DFT results

formula	space group	system	functional	result	experiment
NpAsSe	P21/m	-	r2SCAN	largest atomic moment 3.68 μB; magnetisation 0.00 T; size of the spin polarisation at Fermi level 0.0 %; lead of parallel spins over the best other order -11 meV per magnetic atom	-
CsCu3I4	P2	-	HSE06	calculated least direct gap 3.32 eV	-
Ba3VO3(BO3)	P21/c	-	r2SCAN+U	volume 16.4 Å³/atom	-
TiFeSi	P-62m	-	PBE	density 5.56 g/cm³; energy above competing phases 20 meV/atom; cohesive energy 5.64 eV/atom; states at Fermi level 0.69 per eV per atom	TiFeSi (ordered Fe2P-type superstructure, orthorhombic, Ima2): density = 5.57 g/cm³ (directly measured density)
FeAl3O6	R3	-	PBEsol	formation energy -2.58 eV/atom	-
Y2WO6	P212121	no spin	r2SCAN	volume 13.4 Å³/atom	Y2WO6 (P212121): volume = 12.98 Å³/atom (diffraction)
PrMg2PdSi	I4/mmm	-	r2SCAN	volume 20.6 Å³/atom	-
OsBeSi	Pnma	-	r2SCAN	volume 11.7 Å³/atom	-
RaTiO3	P4mm	-	r2SCANh	calculated least direct gap 3.65 eV; density 7.74 g/cm³; energy above competing phases -11 meV/atom	-
NiPd3Zn	P4/nmm	u: 6.7, double counting: fixed, kelvin: 600	PBEsol+DMFT at 600 K with U = 6.7 eV and a fixed double counting, paramagnetic	paramagnet's gap by DMFT 0.0 eV	-
CaCdB2O5	P1	-	r2SCANh	formation energy -2.57 eV/atom	-
Mn6PtInN2	Fm-3m	-	r2SCAN	largest atomic moment 3.21 μB; magnetisation 1.93 T; size of the spin polarisation at Fermi level 37 %; lead of parallel spins over the best other order 14 meV per magnetic atom	-